We ran r2SCAN meta-GGA on RhPt3 (110) in P4/mmm, No. 123 (5.8 Å film) and found that its E_surf is 2.2 J/m2. When Hf2NbCN2 in I4mm, No. 107 is calculated with rMS-RPBEl, the calculated electronic band gap is 0.0 eV. We ran HSE06 hybrid DFT on Na2ZnPH in P2_1/m, No. 11 and found that its volume per atom is 17 A^3/atom. We ran HSE06@PBE on RbYS2 in R-3m and found that its calculated max. energy gap near E_F is 3.380 eV and its calculated electronic gap between occupied and empty levels is 3.380 eV. In experiments on RbYS2 (R-3m), the band gap is 4.04 eV (doped, band edge in photoluminescence excitation). We ran GGA-PBEsol on ZnAl3 (110) in P4/mmm, No. 123 (8.0 Å film) and found that its work function Φ is 4.5 eV. We ran r2SCAN meta-GGA on La_Y[0] (site 1 of 2) in LaY3Te4 in Cmmm, No. 65 (32-atom cell) and found that its mean outward NN displacement Δr around the defect is 0.098 Å and its maximum host-atom displacement is 0.112 Å. We ran r2SCAN meta-GGA on Zr_Ag[0] in Zr4PtAg in P4/mmm, No. 123 (24-atom cell) and found that its mean outward NN displacement Δr around the defect is 0.007 Å and its maximum host-atom displacement is 0.035 Å. When Ti4VMo in Amm2, No. 38 is calculated with DFT-LDA, the density of states N(E) averaged over approximately E_F ± 0.4 eV is 1.614 states/eV per atom. We ran PET-OMAD-S (machine-learned potential) on Y4SeS2 in R-3m, No. 166 and found that its elastic stiffness c44 is 47.94 GPa, its Poisson's ratio ν_H in the Hill approximation is 0.277, its polycrystalline longitudinal elastic wave velocity v_l is 4.938 km s⁻¹, its transverse wave speed c_T in a polycrystalline solid is 2.742 km s⁻¹ and its Debye temperature from elastic wave velocities is 319.1 K. We ran rVV10 on Ba2Ag4SnGe3 in P-4m2, No. 115 and found that its density of states N(E) averaged over approximately E_F ± 0.4 eV is 0.507 states/eV per atom. We ran r2SCAN meta-GGA on V_Hf[0] (next to 3 Co, 1 Ni and 6 Si) in Hf3Co2NiSi3 in P3m1, No. 156 (36-atom cell) and found that its mean outward NN displacement Δr around the defect is -0.267 Å and its maximum host-atom displacement is 0.869 Å. When the (110) surface of MoPt2 in Immm (6.8 Å film) is calculated with PBEsol+DMFT, the calculated electronic band gap is 0.0 eV. When Ba2Zn in I4/mmm, No. 139 is calculated with r²SCAN+SOC (remark: doubtful: it includes the strain energy of another functional's geometry), the E_form is -0.1 eV per atom. We ran optB88-vdW on CaPt2AlSi (100) in P4/nmm, No. 129 (16.5 Å film) and found that its work function Φ is 4.0 eV. When the (001) surface of CaMgGe in Pnma (16.6 Å film) is calculated with r2SCAN meta-GGA, the E_vac − E_VBM is 2.6 eV. When Ca_Zr in rocksalt ZrN (1 in 27) is calculated with rev-vdW-DF2 (remark: doubtful: it includes the strain energy of another functional's geometry), the substitution energy E_sub is 1.0 eV. When HgZn2SeTe2 in P3m1, No. 156 is calculated with r²SCAN0, the calculated max. energy gap near E_F is 1.337 eV and the calculated electronic gap between occupied and empty levels is 1.337 eV. We ran r2SCAN meta-GGA on Ga_Si in Zr5Sn3Si in P6_3/mcm, No. 193 (1 in 4) and found that its substitution energy E_sub is 0.4 eV. When As_P in CrPS4 in C2/m, No. 12 (1 in 6) is calculated with r2SCAN meta-GGA, the cell spin magnetic moment is 18 μ_B and the highest spin moment of any atom is 2.848 μ_B. We ran HISS on V_B[0] in Ta2NbB6 in P-31m, No. 162 (27-atom cell) and found that its density of states N(E) averaged over approximately E_F ± 0.4 eV is 0.227 states/eV per atom. When the (100) surface of SrIrSi in P4/nmm (12.2 Å film) is calculated with HSE06 hybrid DFT (remark: doubtful: it includes the strain energy of another functional's geometry), the E_surf is 1.2 J/m2. When a 2D sheet of AuCoF6 in P-1, No. 2 (3 layers) is calculated with r²SCAN+rVV10, the mean nearest-neighbour distance is 1.869 Å, the vertical distance between the top and bottom atoms is 11.19 Å and the mean interlayer distance is 4.025 Å. We ran r²SCAN+SOC on Pb substituting for As (next to 6 Hf) in Hf3ZrBi2As2 in P3m1 (1 in 8) and found that its density of states N(E) averaged over approximately E_F ± 0.4 eV is 0.352 states/eV per atom. We ran GGA-PBEsol on WS2O in P4/mmm, No. 123 and found that its volume per atom is 21 A^3/atom. When ScNiAl in P-62m, No. 189 is calculated with MACE-MPA-0 (machine-learned potential), the E_form is -0.6 eV per atom. When Ta_Nb (next to 12 Al) in Ti3Nb3Al10 in Cmmm, No. 65 (1 in 6) is calculated with HSE06 hybrid DFT, the substitution energy E_sub is 0.5 eV. When ZrInAl2 in I-4m2 is calculated with r2SCAN meta-GGA, the density of states N(E) averaged over approximately E_F ± 0.4 eV is 0.332 states/eV per atom. When Co_Rh in NbRhNi4 in F-43m, No. 216 (1 in 4) is calculated with BEEF-vdW, the density of states N(E) averaged over approximately E_F ± 0.4 eV is 1.189 states/eV per atom, the spin polarization near E_F is -21.85 %, the cell spin magnetic moment is 5.246 μ_B and the highest spin moment of any atom is 1.651 μ_B. When N_O in SrLu2O4 in I4_1/amd, No. 141 (1 in 16) is calculated with MACE-MPA-0 (machine-learned potential), the substitution energy E_sub is 5.0 eV. We ran BEEF-vdW on RuPt (110) in P4/nmm, No. 129 (7.6 Å film) and found that its density of states N(E) averaged over approximately E_F ± 0.2 eV is 1.216 states/eV per atom. We ran MACE-MPA-0 (machine-learned potential) on Zn_Cd[0] in CdZn5S6 in Cm, No. 8 (48-atom cell, from the pure elements) and found that its defect formation energy is -0.4 eV. When D024 ZrPt3 (0001) (6.9 Å film) is calculated with r²SCAN+D3(BJ)+SOC, the density of states N(E) averaged over approximately E_F ± 0.2 eV is 0.643 states/eV per atom.